DFT results

triclinic TaRb₂CsTe₅ (P1) was studied in r²SCAN+rVV10, where its density equals 5.52 g/cm³, its E_compound − E_competing phases equals 31 meV atom⁻¹, its E_coh equals 3.45 eV/atom and its DOS at EF equals 0.38 per eV per atom. Within r²SCAN+rVV10, hexagonal Fe₂Cs₃Cl₉ (P6₃/mmc) is found to have a ΔE for Cl₂ release of 3.16 eV per molecule and a mass loss as Cl₂ in the first decomposition step of 8.5 %. tetragonal Cs₂SbBrCl₅ (P4/mmm) was studied in HSEsol, where its magnetization M equals 0.0 Bohr magnetons per atom. Within r²SCAN+D4, tetragonal HfONH (I4/m) is found to have a density of 7.15 g/cm³ and an E_compound − E_competing phases of 56 meV atom⁻¹. Within PBE, monoclinic ZrS₂Cl₂ (C2/m) is found to have a magnetization M of 0.0 Bohr magnetons per atom. trigonal AgAs₂O₆ (P3₁12) was studied in r2SCAN, where its magnetization M equals 0.0 Bohr magnetons per atom. Within PBE, SrAg2 (Imma) is found to have an E_f of -0.3 eV/atom. Within r2SCAN, YBi2O4I (P4/mmm) is found to have a B0 of 73 GPa. orthorhombic BiAuNa₂ (Cmme) was studied in r²SCAN+rVV10, where its shear modulus equals 12 GPa and its Young's modulus E equals 31 GPa. Sr6Ni3N (P-3m1) was studied in r2SCAN, where its largest atomic magnetic moment equals 0.46 μ_B, its magnetisation μ0M equals 0.00 T, its abs((N_↑ − N_↓)/(N_↑ + N_↓)) at EF equals 0.0 % and its energy of the lowest non-ferromagnetic order relative to the ferromagnetic state equals -5 meV per magnetic atom. Within r2SCAN, orthorhombic RuB₂ is found to have a B p partial density of states at the Fermi level of 0.060 per eV per atom of any kind. Within HSE06, tetragonal TlBC₄N₄ (I4₁/a) is found to have a calculated energy band gap of 6.2 eV. CrVF4 (C2/m) was studied in r²SCAN+U, where its volume equals 13 Å3/atom. Within optB86b-vdW, hexagonal SnS (P6₃mc) is found to have a magnetization M of 0.0 Bohr magnetons per atom. Within HSE06, tetragonal CaNaK₃As₂ (P-4m2) is found to have a calculated smallest direct band-gap energy Eg,dir of 1.41 eV. Within PBE, rhombohedral LaRbSe₂ (R-3m) is found to have a volume of 35 Å3/atom. As measured, LaRbSe2 (R-3m) has a volume of 33.60 Å³/atom (153 K, diffraction).